DFT results

We ran DFT (r2SCAN) on Cr2MoO6 (Pbcn) and found that its computed E_gap is 0.46 eV.
When Sn2VO6 (Amm2) is calculated with r2SCAN+U+rVV10, the E_f is -2.11 eV atom⁻¹.
When ZnFeAl2Te6 (P1) is calculated with r2SCAN+rVV10, the mean atomic volume is 27.5 Å³ per atom.
We ran DFT (r2SCAN) on YFeRhGe2 (P4/nmm) and found that its net magnetic moment μ is 0.55 μB/atom.
When V2O5 (P4/n) is calculated with DFT (r2SCAN), the mass density is 3.37 g/cc, the decomposition energy ΔEd (compound minus competing phases) is 32 meV per atom and the crystal binding energy relative to isolated atoms is 5.79 eV atom⁻¹. Measurements on V2O5 (Pmmn) find a density of 3.36 g/cm³ (293 K). Measurements on V2O5 (orthorhombic, Pmmn) find a cohesive energy of 3802 kJ/mol (atomization energy at 0 K).
We ran DFT (r2SCAN) on a (100) slab of LaTiO2N (Pna2_1) and found that its E_surf is 1.26 J/m².
When BaSnSb2S6 (C2/c) is calculated with DFT (r2SCAN), the mean atomic volume is 29.7 Å³ per atom.
When Ba2Si(BF4)2F6 (R3) is calculated with G0W0 from r2SCAN, the computed Eg,dir − Eg (G0W0, no excitonic effects) is 0.01 eV.
We ran DFT (PBEsol) on NaSrNbVO6 (Fdd2) and found that its E_f is -2.68 eV atom⁻¹.
We ran r2SCAN+rVV10 on AuTaSbS5 (P-1) and found that its mass density is 6.09 g/cc, its decomposition energy ΔEd (compound minus competing phases) is 86 meV per atom and its crystal binding energy relative to isolated atoms is 4.30 eV atom⁻¹.
We ran r2SCAN+rVV10 on CuSe (R-3m) and found that its mean atomic volume is 20.0 Å³ per atom. As measured, CuSe (P63/mmc) has a volume of 19.31 Å³/atom (diffraction).
We ran DFT (r2SCAN) on the (130) surface of Sr3VO6 (Cmc21) (remark: may be polar) and found that its E_surf is 0.69 J/m².